Computed values

- RbSm2CuSe4 in #63: r2SCAN+rVV10 volume 26.9 Å³/atom; vs experiment: volume 27.01 Å³/atom (diffraction)
- Rb6O(AsO4)Cl in #216: r2SCAN+rVV10 distance to the next valence band 0.00 eV
- K2Na2Eu4Nb2O13 in #15: HSE computed least direct gap 3.25 eV
- VRuRh in #156, ruthenium-99 Mössbauer spectra: r²SCAN mean isomer shift against Ru metal -0.02 mm/s
- Ra4SnI4 in #12: r2SCAN+rVV10 energy above hull 17 meV/atom, cohesive energy 3.35 eV/atom, density 5.71 g/cm³, formation energy with spin-orbit coupling -1.563 eV/atom
- NaTlCdF6 in #102: r²SCAN mean electron effective mass 0.59 m_e
- Y5As2O10Br in #12: r2SCAN shifted to the HSE06 gap refractive index at long wavelengths 2.02, electronic permittivity 4.08, refractive index at 589 nm 2.07, birefringence at long wavelengths 0.080, birefringence at 589 nm 0.088, Abbe number 30
- NbFeNiGa in I-4m2: r²SCAN nearest neighbours (Fe–Ga) 2.59 Å, nearest neighbours (Nb–Fe) 2.59 Å, nearest neighbours (Nb–Ni) 2.59 Å
- Ti4RuZn3 in #123: r²SCAN states at the Fermi level per eV per atom of its element (Ti 3d) 0.55, states at the Fermi level per eV per atom of its element (Ru 4d) 0.092, states at the Fermi level per eV per atom of its element (Zn 3d) 0.008
- LaZnGa2 in Cmcm: r²SCAN electrons per atom (filled shells, Ga 4s) 1.1, band centre from the Fermi level (filled shells, Ga 4s) -6.42 eV, electrons per atom (filled shells, Ga 4p) 2.3, band centre from the Fermi level (filled shells, Ga 4p) -2.72 eV
- Ca2Cu4Ga3Ge in #115: r²SCAN bulk modulus 80 GPa
- Y2RhGa8 in P4/mmm: r²SCAN permittivity at 633 nm (ε1) -7.1, permittivity at 633 nm (ε2) 26
- Na3Sr(CO3)(PO4) in #4: r²SCAN electrons per atom (filled shells, C 2p) 1.4, band centre from the valence band top (filled shells, C 2p) -5.74 eV, electrons per atom (filled shells, P 3p) 1.1, band centre from the valence band top (filled shells, P 3p) -4.54 eV, electrons per atom (filled shells, O 2p) 5.0, band centre from the valence band top (filled shells, O 2p) -2.45 eV
- ZnGaAl3 in #11: r²SCAN electrons per atom (filled shells, Al 3p) 2.2, band centre from the Fermi level (filled shells, Al 3p) -4.59 eV
- σ-nickel pyrophosphate: r2SCAN+U elastic constant (C44) 79.6 GPa, elastic constant (C55) 96.6 GPa, elastic constant (C66) 94.5 GPa, elastic constant (C15) 6.3 GPa, elastic constant (C25) 1.3 GPa, elastic constant (C35) 22.3 GPa
- VCoRhGe in #119: r²SCAN shear modulus 72.0 GPa, Young's modulus 194 GPa, Poisson ratio 0.35, density 9.36 g/cm³, hydrostatic bulk modulus 214 GPa, universal anisotropy index 0.67
- FePt2Cu in P4/mmm: r²SCAN resistivity times mean free path along worst axis 13.6 ×10⁻¹⁶ Ω m², spin polarisation of current 31 %
- Y2CuZn in P4/mmm: r²SCAN mean Bader basin volume (Y) 17.1 Å³, mean Bader basin volume (Cu) 26.0 Å³, mean Bader basin volume (Zn) 26.5 Å³
- C9H6O in P212121: r2SCAN+rVV10 electron mass (along c) 1.5 m_e, electron mass (along a) 3.7 m_e
- Cu3ScTe3 in R-3: HSE computed band gap 1.09 eV
- Na2ScCl5 in #63: r2SCAN+rVV10 electrons per atom (filled shells, Sc 3d) 1.5, electrons per atom (filled shells, Cl 3p) 5.6, band centre from the valence band top (filled shells, Cl 3p) -1.36 eV
- YbU(BO3)2 in R-3: r2SCAN+U mean Bader basin volume (Yb) 13.4 Å³, mean Bader basin volume (U) 18.2 Å³, mean Bader basin volume (B) 1.6 Å³, mean Bader basin volume (O) 15.1 Å³
- ZnIrTaO6 in #102: HSE sizes of the largest moments within atomic spheres (Ir) 0.85 μB, sizes of the largest moments within atomic spheres (O) 0.16 μB
- Ag3Al4 in #160: r²SCAN absorption of a small sphere in water (400 to 700 nm) 6.5 μm²/μm³, absorption of a small sphere in water (700 to 1350 nm) 1.6 μm²/μm³
- Ag3Ni2RhO6 in C2/m: r2SCAN+U volume 11.3 Å³/atom
- Y2InCl7 in Pnma: r2SCAN+rVV10 energy above hull 0.0 meV/atom, cohesive energy 4.43 eV/atom, density 3.33 g/cm³
- NaCu6Se4 in #166: r²SCAN electrons per atom (filled shells, Cu 3d) 9.8, band centre from the Fermi level (filled shells, Cu 3d) -2.35 eV, electrons per atom (filled shells, Se 4p) 5.0, band centre from the Fermi level (filled shells, Se 4p) -4.12 eV
- SrFeNiP2 in #119: r²SCAN states at the Fermi level 0.39 per eV per atom
- cadmium tetraphosphide (CdP4) in #14: r²SCAN hole mass (at 3° from [10−1]) 0.15 m_e, hole mass (along b) 0.30 m_e, hole mass (at 24° from [101]) 0.77 m_e
- CuCr4SnSe8 in #216: r²SCAN states at the Fermi level 0.28 per eV per atom
- PbMnPuO5 in C2/c: r2SCAN+U electron mass (along b) 5.6 m_e, electron mass (at 7° from the normal to the bc plane) 6.4 m_e, electron mass (at 7° from c) 7.1 m_e
- CaRh4P2 in P42/mnm: r²SCAN mean Bader basin volume (Ca) 12.1 Å³, mean Bader basin volume (Rh) 15.9 Å³, mean Bader basin volume (P) 14.7 Å³